[DFT (r2SCAN)] Y₄O₄(O₂)F₂ (R3̄m): average volume per atom = 13.4 Å^3/atom
[DFT (r2SCAN)] Zr₂N₂Te (C2/c): average volume per atom = 19.1 Å^3/atom
[DFT (r2SCAN)] HfZrO₄ (P1̄): average volume per atom = 11.7 Å^3/atom
[DFT (r2SCAN)] CsHf₂N₃ (P3̄m1): average volume per atom = 15.3 Å^3/atom
[DFT (r2SCAN)] Lu₂MgSiO₆ (P2₁/c): average volume per atom = 10.1 Å^3/atom
[DFT (r2SCAN)] Ga3BO6 (Pnma): average volume per atom = 9.2 Å^3/atom
[DFT (r2SCAN)] Ba₃Sb₂O₈ (R3̄m): average volume per atom = 17.6 Å^3/atom
[DFT (r2SCAN)] ScIr₂Si₂ (I4/mmm): average volume per atom = 15.6 Å^3/atom
[r²SCAN+rVV10] RbKBa₃Hf₂O₅ClF₅ (P4/nmm): average volume per atom = 17.5 Å^3/atom
[vdW-DF-cx] BiS₂ (Cmc2₁): average volume per atom = 23.7 Å^3/atom
[r²SCAN+D4] TaSe₂ (P6̄2c): average volume per atom = 23.5 Å^3/atom [experiment: TaSe2 (P63/mmc): volume 21.58 Å³/atom (diffraction)]
[DFT (r2SCAN)] NbRhSi (Pnma): average volume per atom = 14.6 Å^3/atom [experiment: volume 14.48 Å³/atom (diffraction)]
[DFT (r2SCAN)] Nb6IrSn (Pm-3): average volume per atom = 17.8 Å^3/atom
[DFT (r2SCAN)] Li₂SiTeS₂ (Cmc2₁): average volume per atom = 22.8 Å^3/atom
[DFT (r2SCAN)] Ge₂SiN₄ (R3̄): average volume per atom = 11.7 Å^3/atom
[r²SCAN+rVV10] MgMnZn₄Sn₆Sb₃As₉ (P1): average volume per atom = 27.0 Å^3/atom
[DFT (r2SCAN)] CoNi2 (P63/mmc): average volume per atom = 10.6 Å^3/atom
[DFT (r2SCAN)] Tm₅In₃ (P6₃/mcm): average volume per atom = 27.6 Å^3/atom
[DFT (r2SCAN)] HfTaC₂ (P4/mmm): average volume per atom = 11.7 Å^3/atom
[DFT (r2SCAN)] CaZnSi (P6₃/mmc): average volume per atom = 21.0 Å^3/atom
[r²SCAN+U] Mo₇Si₁₅O₄₁(BO₃)(PO₄) (P1): average volume per atom = 11.9 Å^3/atom
[DFT (PBEsol)] Ti₃AlSnB₃ (P6̄m2): average volume per atom = 12.9 Å^3/atom
[DFT (r2SCAN)] ScZr₂HgB₅ (P3̄m1): average volume per atom = 12.1 Å^3/atom
[hybrid DFT (HSE06)] CsCuHfSe₂S (Cmcm): average volume per atom = 25.7 Å^3/atom
[DFT (r2SCAN)] HgCd₂SiO₅ (P4/nmm): average volume per atom = 13.1 Å^3/atom
[DFT (r2SCAN)] Lu₂IrO₆ (P4₂/mnm): average volume per atom = 12.8 Å^3/atom
[DFT (PBEsol)] CsNO3 (Pa-3): average volume per atom = 18.0 Å^3/atom [experiment: CsNO3 (P31): volume 17.70 Å³/atom (diffraction)]
[DFT (r2SCAN)] Zn7GeF16 (C2): average volume per atom = 11.8 Å^3/atom
[DFT (r2SCAN)] Li₂MgNi (P4mm): average volume per atom = 15.9 Å^3/atom
[r²SCANh] Ca23HfW7PoO48 (P-1): average volume per atom = 12.9 Å^3/atom
[DFT (r2SCAN)] Ta₂BN (Cmcm): average volume per atom = 10.9 Å^3/atom
[DFT (r2SCAN)] MgZr₄N₅ (I4/m): average volume per atom = 11.8 Å^3/atom